First-principles data

Task: estimate the MACE-MPA-0 (machine-learned potential) result for Ni2CoInSb (P3m1).
Answer: min. optical phonon freq. at Γ (imag. as negative) 70.43 cm⁻¹

Task: estimate the PBE result for PbAl2ZrO6 (Imm2, orthorhombic).
Answer: mh* (harmonic average over directions) 1.273 m0

Q: What does CHGNet 0.3.0+D3(BJ) (machine-learned potential) give for 4H-SiC (+1.5% biaxial strain in the (0001) plane, other dimensions held)?
A: The E_strain is 6.640 meV/atom and the mean in-plane stress (negative in compression) is 6.663 GPa.

Task: estimate the PBE result for MnFe2CoPd2 (P2/m, monoclinic).
Answer: density of states within about 0.2 eV of the Fermi energy 0.845 states/eV per atom, electron spin polarization in an energy window around EF -64.17 % and maximum site-projected spin moment 3.568 μ_B

Task: estimate the r2SCAN result for BaLa3Ni2O8 (Amm2).
Answer: maximum site-projected spin moment 1.460 μ_B

Q: What does HSE06@PBE give for KInClBr (P4mm) (on the lattice of TlInClBr)?
A: The computed smallest direct gap is 3.636 eV.

Q: What does SevenNet-l3i5 (machine-learned potential) give for CdMnO2 (R-3m, rhombohedral) (+2.4% biaxial strain in the (0001) plane)?
A: The volume per atom is 12.8 Å3/atom.

Task: estimate the MACE-MPA-0 (machine-learned potential) result for ordered Sn0.25Si0.25Ge0.5 (P-4m2, tetragonal).
Answer: G_VRH 23.17 GPa, E_Hill 61.20 GPa, elastic tensor component C11 88.88 GPa, elastic tensor component C12 34.76 GPa, elastic tensor component C13 46.03 GPa and elastic tensor component C33 80.36 GPa

Q: What does PBE+D3(BJ) give for NiPS3 (C2/m, monoclinic) (+4.5% shear strain between [100] and [010]) (remark: doubtful)?
A: The effective mass of electrons is 1.34 m0.

Task: estimate the r2SCAN result for γ′-Co4N.
Answer: density of states within about 0.2 eV of the Fermi energy 0.964 states/eV per atom, electron spin polarization in an energy window around EF -77.36 % and maximum site-projected spin moment 2.077 μ_B
Experimentally, Co4N (Pm-3m) has an ordered moment of 1.75 μB (film, for Co, 17 K, polarised neutron reflectivity at 0.5 T).

Q: What does PBEsol give for LuGaAl2O6 (R3, rhombohedral)?
A: The effective mass of electrons is 0.36 m0.

Task: estimate the PBE+D3(BJ) result for MoSeTe (R3m) (-2.4% biaxial strain in the (0001) plane).
Answer: strain perpendicular to the (0001) plane 1.568 %

Q: What does rev-vdW-DF2 give for h-BN (-3% uniaxial strain along [11-20], other dimensions held)?
A: The average nearest-neighbor distance ⟨dNN⟩ is 1.422 Å, the shortest B–X distance (X in the first shell) is 1.422 Å and the longest B–neighbour distance in the first coordination sphere is 1.439 Å.

Q: What does PBE give for La2Ni3Si2 (P21/c)?
A: The magnetization M is 0.00 μ_B/atom.

Task: estimate the PBEsol result for CrFePtNi (Pmm2, orthorhombic) (+1.5% biaxial strain in the (100) plane, other dimensions held).
Answer: magnetization M 0.00 μ_B/atom

Q: What does PBE give for Fe5Co2Ni3 (P2/m, monoclinic) (-2% uniaxial strain along [010])?
A: The magnetization M is 1.71 μ_B/atom.

Q: What does PBEsol give for In3GaSbBi3 (Pmm2, orthorhombic) (+0.5% uniaxial strain along [100])?
A: The lattice parameter along the a axis is 4.840 Å, the lattice parameter b is 4.816 Å, the unit cell dimension c is 9.562 Å, the mass per unit volume is 8.664 g/cm^3, the average nearest-neighbor distance ⟨dNN⟩ is 3.055 Å and the shortest Bi–X distance (X in the first shell) is 3.054 Å.

Task: estimate the HSE06@PBE result for Mg2LaTaO6 (R-3, rhombohedral) (+1% biaxial strain in the (0001) plane).
Answer: computed band-gap energy 5.99 eV

Q: What does revPBE give for Ba2SrTi3O9 (P4mm) (-2.4% biaxial strain in the (001) plane, other dimensions held)?
A: The computed smallest direct gap is 2.528 eV.

Q: What does PBEsol give for ordered Pb3ZnS1.5Se2.5 (Pm, monoclinic) (on the lattice of Pb6Cd2S3Se5)?
A: The effective mass of electrons is 0.24 m0.

Q: What does LDA give for MoGeSi (I4mm) (+3% biaxial strain in the (001) plane, other dimensions held)?
A: The E_strain is 35.80 meV/atom and the mean in-plane stress (negative in compression) is 12.97 GPa.

Q: What does PBEsol give for K6NbPSe8 (R3, rhombohedral)?
A: The mh* (harmonic average over directions) is 1.198 m0.

Q: What does PBEsol give for EuPd2Sn2 (P4/nmm, tetragonal) (+1.5% biaxial strain in the (100) plane) (remark: doubtful)?
A: The density of states within about 0.2 eV of the Fermi energy is 1.079 states/eV per atom and the electron spin polarization in an energy window around EF is 56.84 %.

Task: estimate the PBE+D3(BJ) result for CuBiSbCl (P3m1, trigonal) (remark: doubtful).
Answer: mh* (harmonic average over directions) 0.194 m0

Task: estimate the LDA result for a sheet of ZnBi2Te4 (+1.2% biaxial strain in its plane).
Answer: VBM depth below vacuum 5.18 eV

Q: What does PW91 give for In3NAsSb (P3m1, trigonal) (+1.6% biaxial strain in the (0001) plane)?
A: The density of states within about 0.4 eV of the Fermi energy is 0.146 states/eV per atom.

Task: estimate the HSE06@PBE result for InGaAl4N6 (P3m1, trigonal) (+2.4% biaxial strain in the (11-20) plane, other dimensions held).
Answer: computed smallest direct gap 2.306 eV

Q: What does PBE give for MnFeSi (P63/mmc)?
A: The magnetization M is 0.90 μ_B/atom.

Q: What does SevenNet-0 (machine-learned potential) give for Sb2POI (P4/nmm, tetragonal)?
A: The min. optical phonon freq. at Γ (imag. as negative) is -131.7 cm⁻¹.

Q: What does PBEsol give for CdO (P4_2/mnm, tetragonal)?
A: The G_VRH is 13.61 GPa, the E_Hill is 38.89 GPa, the elastic tensor component C11 is 92.59 GPa, the elastic tensor component C12 is 80.58 GPa, the elastic tensor component C13 is 97.63 GPa and the elastic tensor component C33 is 157.1 GPa.

Q: What does HSE06@PBE give for CdZn2O3 (I-4m2, tetragonal)?
A: The computed smallest direct gap is 1.731 eV.

Q: What does rev-vdW-DF2 give for NbMo3S7Se (Pm, monoclinic) (+3% biaxial strain in the (001) plane)?
A: The density of states within about 0.4 eV of the Fermi energy is 0.299 states/eV per atom, the E_strain is 23.88 meV/atom and the mean in-plane stress (negative in compression) is 6.863 GPa.